Relaxed structures from a DFT study of P on O's site in YOF (R-3m)

They can include metastable forms and reference structures, such as a clean host or a free molecule. Learned potentials proposed many of the starting structures, and made any amorphous part.

A periodic cell (F44O43PY44, charge +7), relaxed in r2SCAN:
132
Lattice="-1.8981 -1.0959 12.5995 -11.3886 2.1917 -6.2998 3.7962 -10.9587 -6.2998" pbc="T T T"
P -7.811 -6.524 -9.529
O -6.583 -7.297 -8.999
O -7.826 -5.071 -9.004
Y -5.478 -5.377 -8.032
Y -3.493 -8.917 -7.911
Y -7.6 -9.032 -7.829
F -4.043 -6.815 -7.254
F -5.599 -9.578 -7.194
F -9.21 -3.338 -7.059
F -1.685 -9.828 -6.865
F -7.794 -6.66 -6.869
F -2.025 -5.598 -5.736
F -5.646 -5.46 -5.735
F -7.567 -8.927 -5.63
F -3.74 -8.81 -5.605
F -7.52 -2.116 -5.609
F -9.557 -5.432 -5.482
F -9.554 1.181 -5.496
F 0.283 -8.631 -5.403
Y 1.701 -10.21 -4.885
Y -0.185 -6.473 -4.667
Y -7.546 -6.581 -4.574
Y -3.828 -6.592 -4.576
Y -5.675 -3.282 -4.555
Y -5.696 -9.866 -4.506
Y -1.929 -9.871 -4.498
Y -9.421 -3.299 -4.499
Y -7.556 -0.008 -4.487
O -5.69 -7.676 -4.055
O -7.541 -4.402 -4.053
O -1.911 -7.678 -4.015
O -3.788 -4.41 -4.037
O -9.439 -1.124 -3.966
O -5.667 -1.101 -3.974
F -11.617 1.898 -3.993
O 2.278 -9.393 -2.733
O 0.132 -6.627 -2.403
O -1.92 -9.865 -2.258
O -7.559 -6.586 -2.326
O -3.778 -6.594 -2.331
O -9.421 -3.335 -2.264
O -5.651 -3.314 -2.319
O -1.875 -3.323 -2.335
O -3.737 -0.008 -2.263
O -5.751 -9.818 -2.249
O -11.35 -0.102 -2.2
O -7.499 -0.042 -2.231
Y -9.458 -7.686 -1.904
Y -1.929 -7.673 -1.759
Y -5.661 -7.636 -1.775
Y -7.5 -4.403 -1.789
Y -3.761 -4.405 -1.763
Y -0.014 -4.361 -1.816
Y -1.892 -1.172 -1.82
Y -9.401 -1.179 -1.692
Y -5.612 -1.167 -1.703
Y 1.712 -7.568 -1.324
F 0.137 -8.943 -0.761
F -1.812 -5.531 -0.75
F -3.758 -8.738 -0.681
F -9.426 -5.601 -0.689
F -5.639 -5.509 -0.69
F -7.538 -2.179 -0.659
F -3.793 -2.246 -0.688
F 0.027 -2.225 -0.669
F -7.781 -8.685 -0.622
F -5.636 -7.728 0.623
F -1.784 -7.731 0.629
F 0.136 -4.483 0.599
F -7.453 -4.293 0.587
F -1.918 -1.235 0.6
F -9.479 -0.998 0.644
F -0.031 -11.007 0.698
F -3.718 -4.412 0.668
F -5.643 -1.07 0.746
Y -7.363 -8.714 1.534
O -9.757 -7.612 1.539
Y -9.187 -5.228 1.46
Y -3.733 -8.783 1.744
Y -5.548 -5.452 1.682
Y -1.834 -5.544 1.686
Y 0.056 -2.436 1.682
Y -3.795 -2.302 1.739
Y -11.391 -2.158 1.729
Y -0.007 -8.81 1.752
Y -7.522 -2.102 1.75
O 1.937 -9.89 2.211
O -7.435 -6.481 2.234
O -1.882 -9.89 2.296
O -3.733 -6.618 2.254
O 0.037 -6.584 2.309
O -1.845 -3.351 2.274
O -9.414 -3.282 2.344
O -5.69 -3.305 2.295
O -11.384 -0.028 2.317
O -7.599 0.041 2.339
O -3.771 -0.059 2.393
O -5.766 -9.77 2.471
O -3.681 -8.791 4.029
O 0.045 -8.793 3.972
O -5.59 -5.477 4.038
O -1.853 -5.522 3.972
O -3.803 -2.27 4.03
O -11.415 -2.179 3.993
O -7.569 -2.103 4.041
Y -1.808 -9.873 4.53
Y -3.695 -6.596 4.519
Y 0.034 -6.615 4.52
Y -1.899 -3.4 4.554
Y -5.696 -3.291 4.557
Y -9.482 -3.008 4.627
Y -11.444 0.019 4.551
Y -7.638 0.07 4.619
Y -4.012 -0.149 4.651
F -7.876 -4.487 5.295
F -1.976 -0.823 5.434
F 0.133 -10.944 5.597
F -1.832 -7.654 5.624
F -3.727 -4.434 5.629
F 0.055 -4.616 5.725
F -5.75 -1.11 5.656
F -9.566 -1.009 5.654
F -5.81 -3.384 6.87
F -1.811 -3.162 6.866
F -7.672 0.035 7.045
F 0.064 -7.014 7.308
Y -3.851 -4.388 7.96
Y -1.922 -1.138 8.019
Y -5.71 -1.114 8.054
O -1.933 -5.447 8.477
O -3.832 -2.252 8.522
O -1.928 -1.123 10.246

A periodic cell (F22O21PY22, charge +4, atomic moments summing to 0.5 μB), relaxed in r2SCAN with forces of up to 0.16 eV/Å left:
66
Lattice="7.5924 -6.5752 0 -7.5924 -2.1917 6.2998 -1.8981 -7.6711 -6.2998" pbc="T T T"
F 0.139 -8.789 -5.654
F -1.813 -7.489 -4.777
Y 3.68 -13.163 -4.706
Y 1.949 -9.963 -4.439
O 0.038 -11.03 -4.002
O 1.916 -7.726 -3.987
O 3.741 -11.209 -3.725
P -3.384 -9.21 -3.049
O -1.77 -9.317 -2.821
O -3.584 -7.612 -2.624
O 5.693 -9.848 -2.339
O -0.065 -6.63 -2.333
O -0.046 -13.142 -2.218
O 1.885 -9.828 -2.175
Y -0.05 -4.418 -1.826
Y 0.005 -10.992 -1.743
Y -5.866 -7.746 -1.74
Y 1.881 -7.645 -1.735
Y 3.816 -10.74 -1.587
Y -4.087 -11.155 -1.417
Y -1.73 -7.587 -1.358
F -1.971 -11.675 -0.885
F 2.262 -12.234 -0.826
F -2.105 -5.508 -0.763
F -0.107 -2.137 -0.793
F -7.698 -8.746 -0.653
F 1.787 -5.48 -0.656
F -0.113 -8.89 -0.638
F 3.921 -8.647 -0.579
F -3.465 -9.07 -0.46
F -2.211 -13.959 0.508
F 0.075 -11.155 0.57
F -5.63 -7.773 0.596
F 1.801 -7.716 0.645
F -0.199 -4.354 0.624
F 3.81 -4.404 0.667
F -3.851 -11.259 0.843
F -1.872 -7.586 0.834
F -3.635 -4.242 0.856
Y 0.337 -2.291 1.335
Y -1.885 -12.105 1.725
Y -7.43 -8.773 1.659
Y -0.037 -8.783 1.745
Y 3.551 -8.713 1.734
Y -5.705 -5.525 1.707
Y 1.822 -5.513 1.728
O -1.764 -1.44 1.674
Y -3.811 -8.793 1.766
Y -1.94 -5.53 1.866
O -1.905 -9.901 2.218
O -7.598 -6.658 2.229
O 1.798 -9.926 2.251
O -3.842 -6.602 2.293
O -0.027 -6.553 2.308
O 3.643 -6.549 2.286
O -3.846 -8.794 4.002
O -0.041 -8.741 3.962
O -5.785 -5.528 3.97
O -3.982 -2.252 4.021
O -2.002 -5.557 4.078
Y -1.919 -9.848 4.426
Y -5.806 -3.335 4.507
Y -3.914 -6.636 4.576
Y -0.045 -6.59 4.572
F -3.977 -4.506 5.645
F -1.962 -7.939 5.68

A periodic cell (F22O21PY22, charge +7), relaxed in HSE06:
66
Lattice="7.5924 -6.5752 0 -7.5924 -2.1917 6.2998 -1.8981 -7.6711 -6.2998" pbc="T T T"
F 0.077 -8.811 -5.627
Y -1.581 -9.911 -4.85
Y 3.617 -13.05 -4.772
Y 1.911 -9.886 -4.394
F -1.719 -7.702 -4.139
O 1.893 -7.669 -4.027
O -0.023 -10.956 -3.854
O 3.786 -11.197 -3.762
P -3.798 -9.063 -3.211
O -5.042 -9.803 -2.679
O -2.542 -9.81 -2.706
O -3.752 -7.612 -2.682
O 5.735 -9.844 -2.292
O -0.053 -6.616 -2.301
O -0.048 -13.192 -2.211
O 1.946 -9.791 -2.182
Y 1.898 -7.582 -1.797
Y -0.023 -4.427 -1.766
Y -5.881 -7.653 -1.681
Y 0.219 -11.088 -1.613
Y 3.872 -10.725 -1.615
Y -1.753 -7.646 -1.539
Y -3.784 -11.228 -1.26
F 2.209 -12.178 -0.912
F -5.777 -11.897 -0.825
F -0.333 -9.06 -0.825
F -7.434 -8.958 -0.84
F -2.152 -5.619 -0.803
F -1.807 -11.9 -0.67
F 3.886 -8.615 -0.686
F -0.08 -2.134 -0.695
F 1.802 -5.428 -0.594
F -3.749 -9.008 -0.525
F 1.633 -7.774 0.507
F -1.921 -14.296 0.642
F -5.725 -7.631 0.613
F 3.807 -4.22 0.646
F 0.201 -11.04 0.69
F -1.874 -7.668 0.697
F -0.295 -4.278 0.817
F -3.82 -11.27 0.896
F -3.552 -4.176 0.862
Y 3.409 -8.638 1.455
O -1.888 -1.465 1.559
Y -3.823 -8.783 1.745
Y -0.062 -8.837 1.743
Y -7.469 -8.711 1.672
Y -1.946 -5.668 1.742
Y -1.845 -12.149 1.795
Y -5.678 -5.499 1.806
Y 1.759 -5.459 1.761
O -1.927 -9.924 2.228
O 3.585 -6.536 2.209
O -7.557 -6.622 2.312
O -3.821 -6.6 2.29
O -0.031 -6.621 2.3
O 1.91 -9.825 2.383
O -0.056 -8.786 3.977
O -3.837 -8.728 3.981
O -5.76 -5.518 4.021
O -1.902 -5.434 3.982
Y -1.935 -9.834 4.413
Y -0.036 -6.644 4.534
Y -3.868 -6.587 4.551
Y -5.864 -3.395 4.56
F -1.954 -7.798 5.64

A periodic cell (F22O21PY22, charge +6, net moment 1 μB), relaxed in HSE06:
66
Lattice="7.5924 -6.5752 0 -7.5924 -2.1917 6.2998 -1.8981 -7.6711 -6.2998" pbc="T T T"
F 0.022 -8.898 -5.604
Y 3.611 -13.042 -4.771
Y 1.896 -9.873 -4.439
F -1.731 -7.656 -4.179
O 1.895 -7.666 -4.05
O -0.032 -10.985 -3.85
O 3.777 -11.162 -3.798
P -3.769 -8.943 -3.161
O -5.016 -9.675 -2.62
O -2.484 -9.617 -2.63
O -3.752 -7.486 -2.636
O 5.723 -9.851 -2.323
O -0.042 -6.626 -2.306
O -0.064 -13.205 -2.192
O 1.944 -9.786 -2.214
Y 1.901 -7.599 -1.798
Y -0.045 -4.448 -1.782
Y -5.895 -7.649 -1.667
Y 0.214 -11.084 -1.63
Y 3.857 -10.736 -1.644
Y -1.744 -7.627 -1.486
Y -3.765 -11.256 -1.41
F 2.177 -12.172 -0.958
F -7.443 -8.98 -0.799
F -0.276 -9.029 -0.804
F -2.139 -5.581 -0.817
F -1.791 -11.839 -0.699
F 3.915 -8.636 -0.663
F -0.148 -2.138 -0.665
F 1.862 -5.504 -0.625
F -3.725 -8.979 -0.508
F 1.687 -7.813 0.537
F -1.942 -14.263 0.612
F -5.719 -7.612 0.617
F -0.149 -4.403 0.633
F 3.797 -4.208 0.625
F 0.232 -11.02 0.69
F -1.85 -7.636 0.719
F -3.835 -11.287 0.806
F -3.734 -4.264 0.763
Y 3.479 -8.688 1.505
Y 0.209 -2.362 1.498
O -1.875 -1.33 1.607
Y -3.809 -8.768 1.724
Y -7.48 -8.725 1.674
Y -1.868 -12.14 1.76
Y -0.044 -8.828 1.751
Y -1.928 -5.58 1.836
Y -5.668 -5.49 1.82
Y 1.76 -5.484 1.759
O -1.921 -9.924 2.2
O 3.583 -6.527 2.218
O -7.573 -6.627 2.284
O -3.815 -6.583 2.312
O -0.031 -6.619 2.321
O 1.938 -9.82 2.441
O -3.833 -8.765 3.959
O -0.062 -8.809 3.979
O -5.787 -5.539 4.042
O -1.918 -5.6 4.115
Y -1.941 -9.855 4.396
Y -0.029 -6.685 4.556
Y -3.885 -6.634 4.564
Y -5.895 -3.427 4.612
F -3.88 -4.179 5.41
F -1.969 -7.905 5.679

A periodic cell (F22O21PY22, charge +5), relaxed in HSE06 with forces of up to 0.19 eV/Å left:
66
Lattice="7.5924 -6.5752 0 -7.5924 -2.1917 6.2998 -1.8981 -7.6711 -6.2998" pbc="T T T"
F 0.167 -8.708 -5.703
F -1.86 -7.538 -4.774
Y 3.667 -13.147 -4.703
Y 1.957 -9.982 -4.376
O 0.04 -11.002 -4.02
O 1.89 -7.729 -3.973
O 3.727 -11.258 -3.688
P -3.345 -9.322 -2.983
O -1.738 -9.379 -2.82
O -3.602 -7.77 -2.634
O 5.701 -9.84 -2.342
O -0.09 -6.618 -2.348
O -0.051 -13.113 -2.243
O 1.886 -9.832 -2.148
Y -0.027 -10.968 -1.755
Y -0.036 -4.4 -1.841
Y -5.888 -7.733 -1.749
Y 1.867 -7.629 -1.749
Y 3.831 -10.725 -1.568
Y -1.727 -7.595 -1.385
Y -4.146 -11.172 -1.266
F -2 -11.69 -0.894
F 2.377 -12.291 -0.813
F -2.103 -5.531 -0.753
F -0.072 -2.129 -0.815
F -7.702 -8.71 -0.696
F 1.755 -5.432 -0.659
F -0.127 -8.87 -0.65
F 3.931 -8.635 -0.58
F -3.467 -9.105 -0.45
F -2.187 -13.963 0.526
F 0.082 -11.167 0.542
F -5.655 -7.805 0.593
F 1.787 -7.678 0.635
F 3.821 -4.411 0.674
F -1.881 -7.605 0.8
F -0.264 -4.262 0.758
F -3.855 -11.269 0.917
F -3.564 -4.198 0.931
Y 0.414 -2.199 1.291
Y -1.854 -12.099 1.736
Y -7.449 -8.76 1.652
Y -0.044 -8.77 1.743
Y 3.516 -8.678 1.701
Y -5.703 -5.519 1.705
Y 1.82 -5.489 1.73
Y -3.838 -8.808 1.777
Y -1.958 -5.605 1.788
O -1.75 -1.764 1.767
O -1.903 -9.891 2.222
O 1.791 -9.905 2.228
O -7.581 -6.646 2.237
O -3.846 -6.628 2.278
O -0.037 -6.548 2.302
O 3.656 -6.542 2.27
O -5.771 -5.506 3.942
O -3.856 -8.779 4.002
O -0.041 -8.72 3.953
O -2.014 -5.409 3.98
O -3.92 -2.251 3.997
Y -1.916 -9.831 4.412
Y -3.916 -6.615 4.543
Y -5.796 -3.308 4.454
Y -0.056 -6.557 4.551
F -1.958 -7.879 5.659
F -4.011 -4.544 5.677

A periodic cell (F22O21PY22, charge +7), relaxed in DD-RSH-CAM with forces of up to 0.23 eV/Å left:
66
Lattice="7.5924 -6.5752 0 -7.5924 -2.1917 6.2998 -1.8981 -7.6711 -6.2998" pbc="T T T"
F 0.076 -8.817 -5.629
Y 3.612 -13.047 -4.776
Y -1.58 -9.912 -4.845
Y 1.915 -9.884 -4.391
F -1.7 -7.711 -4.137
O 1.892 -7.667 -4.029
O -0.016 -10.958 -3.855
O 3.785 -11.193 -3.763
P -3.789 -9.051 -3.199
O -5.024 -9.778 -2.68
O -2.547 -9.793 -2.707
O -3.747 -7.615 -2.683
O 5.73 -9.845 -2.293
O -0.054 -6.614 -2.297
O -0.057 -13.193 -2.212
O 1.943 -9.785 -2.183
Y 1.9 -7.576 -1.797
Y -0.023 -4.425 -1.773
Y -5.886 -7.646 -1.684
Y 0.223 -11.093 -1.611
Y 3.866 -10.72 -1.621
Y -1.751 -7.649 -1.538
Y -3.783 -11.222 -1.267
F 2.202 -12.174 -0.931
F -7.428 -8.964 -0.853
F -5.778 -11.888 -0.844
F -0.338 -9.068 -0.827
F -2.158 -5.621 -0.81
F -1.81 -11.89 -0.665
F 3.886 -8.621 -0.684
F -0.071 -2.139 -0.69
F 1.799 -5.425 -0.592
F -3.741 -9.018 -0.509
F 1.64 -7.791 0.506
F -1.927 -14.296 0.641
F -5.734 -7.63 0.608
F 3.82 -4.212 0.64
F 0.211 -11.043 0.689
F -1.869 -7.665 0.692
F -0.296 -4.279 0.836
F -3.824 -11.282 0.889
F -3.55 -4.176 0.86
Y 3.412 -8.636 1.461
O -1.883 -1.452 1.588
Y -7.468 -8.712 1.675
Y -1.945 -5.682 1.741
Y -1.85 -12.148 1.798
Y -3.822 -8.783 1.752
Y -0.063 -8.839 1.75
Y -5.686 -5.506 1.818
Y 1.758 -5.463 1.762
O -1.928 -9.925 2.223
O 3.582 -6.53 2.209
O -7.564 -6.624 2.311
O -3.822 -6.599 2.286
O -0.032 -6.626 2.298
O 1.911 -9.827 2.388
O -0.058 -8.789 3.978
O -3.836 -8.727 3.985
O -5.763 -5.521 4.02
O -1.902 -5.438 3.978
Y -1.936 -9.835 4.404
Y -3.871 -6.587 4.548
Y -0.041 -6.646 4.531
Y -5.872 -3.399 4.564
F -1.956 -7.802 5.64

A periodic cell (F22O21PY22, charge +6, net moment 1 μB), relaxed in DD-RSH-CAM with forces of up to 0.23 eV/Å left:
66
Lattice="7.5924 -6.5752 0 -7.5924 -2.1917 6.2998 -1.8981 -7.6711 -6.2998" pbc="T T T"
F 0.023 -8.907 -5.607
Y 3.609 -13.039 -4.774
Y 1.899 -9.87 -4.433
F -1.717 -7.656 -4.186
O 1.894 -7.662 -4.05
O -0.029 -10.986 -3.851
O 3.775 -11.158 -3.797
P -3.762 -8.934 -3.151
O -4.997 -9.654 -2.621
O -2.492 -9.604 -2.637
O -3.749 -7.492 -2.641
O 5.719 -9.854 -2.322
O -0.042 -6.623 -2.302
O -0.075 -13.206 -2.194
O 1.94 -9.783 -2.214
Y 1.903 -7.597 -1.795
Y -0.044 -4.445 -1.779
Y -5.901 -7.644 -1.67
Y 0.215 -11.088 -1.625
Y 3.851 -10.733 -1.643
Y -1.744 -7.631 -1.485
Y -3.765 -11.249 -1.408
F 2.167 -12.17 -0.985
F -7.44 -8.985 -0.809
F -0.282 -9.037 -0.808
F -2.143 -5.583 -0.827
F -1.795 -11.821 -0.696
F 3.916 -8.645 -0.66
F -0.138 -2.137 -0.662
F 1.871 -5.508 -0.626
F -3.715 -8.986 -0.492
F 1.693 -7.832 0.537
F -1.95 -14.256 0.609
F -5.728 -7.61 0.612
F -0.133 -4.398 0.637
F 3.813 -4.199 0.622
F 0.243 -11.021 0.689
F -1.845 -7.636 0.714
F -3.84 -11.299 0.801
F -3.756 -4.27 0.754
Y 3.483 -8.688 1.509
Y 0.212 -2.356 1.498
O -1.871 -1.318 1.635
Y -3.807 -8.768 1.731
Y -7.477 -8.722 1.675
Y -1.874 -12.139 1.764
Y -0.044 -8.83 1.753
Y -1.929 -5.604 1.834
Y -5.677 -5.495 1.831
Y 1.761 -5.488 1.757
O -1.92 -9.925 2.199
O 3.579 -6.523 2.217
O -7.582 -6.628 2.288
O -3.818 -6.583 2.312
O -0.03 -6.621 2.32
O 1.937 -9.821 2.446
O -3.831 -8.765 3.962
O -0.064 -8.811 3.978
O -5.787 -5.542 4.043
O -1.917 -5.599 4.113
Y -1.943 -9.858 4.392
Y -0.035 -6.687 4.556
Y -3.884 -6.637 4.567
Y -5.901 -3.432 4.616
F -3.882 -4.168 5.391
F -1.97 -7.913 5.682

A periodic cell (F22O21PY22, charge +5), relaxed in DD-RSH-CAM with forces of up to 0.22 eV/Å left:
66
Lattice="7.5924 -6.5752 0 -7.5924 -2.1917 6.2998 -1.8981 -7.6711 -6.2998" pbc="T T T"
F 0.155 -8.71 -5.703
F -1.855 -7.527 -4.771
Y 3.666 -13.143 -4.706
Y 1.957 -9.981 -4.38
O 0.039 -11.001 -4.018
O 1.894 -7.727 -3.973
O 3.725 -11.253 -3.689
P -3.334 -9.308 -2.981
O -1.748 -9.367 -2.828
O -3.602 -7.781 -2.632
O 5.698 -9.843 -2.344
O -0.081 -6.616 -2.344
O -0.053 -13.111 -2.247
O 1.884 -9.829 -2.154
Y -0.023 -10.97 -1.752
Y -0.033 -4.398 -1.846
Y -5.893 -7.736 -1.749
Y 1.871 -7.629 -1.747
Y 3.825 -10.721 -1.572
Y -1.721 -7.594 -1.386
Y -4.142 -11.173 -1.264
F -1.998 -11.68 -0.904
F 2.374 -12.288 -0.823
F -2.113 -5.532 -0.758
F -0.068 -2.13 -0.816
F -7.702 -8.701 -0.695
F 1.758 -5.431 -0.661
F -0.132 -8.875 -0.647
F 3.928 -8.648 -0.581
F -3.465 -9.11 -0.433
F -2.199 -13.949 0.516
F 0.082 -11.178 0.539
F -5.659 -7.806 0.594
F 1.791 -7.683 0.636
F 3.825 -4.41 0.675
F -1.871 -7.599 0.797
F -0.265 -4.26 0.767
F -3.853 -11.282 0.915
F -3.558 -4.193 0.938
Y 0.409 -2.201 1.289
Y -7.441 -8.761 1.648
Y -1.851 -12.096 1.737
Y -0.043 -8.768 1.745
Y 3.512 -8.674 1.706
Y -5.708 -5.524 1.707
Y 1.823 -5.492 1.729
Y -3.833 -8.806 1.779
Y -1.961 -5.612 1.79
O -1.745 -1.749 1.791
O -1.901 -9.893 2.222
O 1.79 -9.908 2.228
O -7.584 -6.649 2.238
O -3.847 -6.627 2.277
O -0.037 -6.549 2.3
O 3.656 -6.539 2.272
O -0.042 -8.721 3.95
O -5.77 -5.509 3.937
O -3.854 -8.782 4.004
O -2.017 -5.417 3.98
O -3.935 -2.252 4
Y -1.916 -9.832 4.403
Y -3.917 -6.616 4.546
Y -0.055 -6.56 4.548
Y -5.801 -3.312 4.457
F -1.955 -7.892 5.667
F -4.007 -4.542 5.673
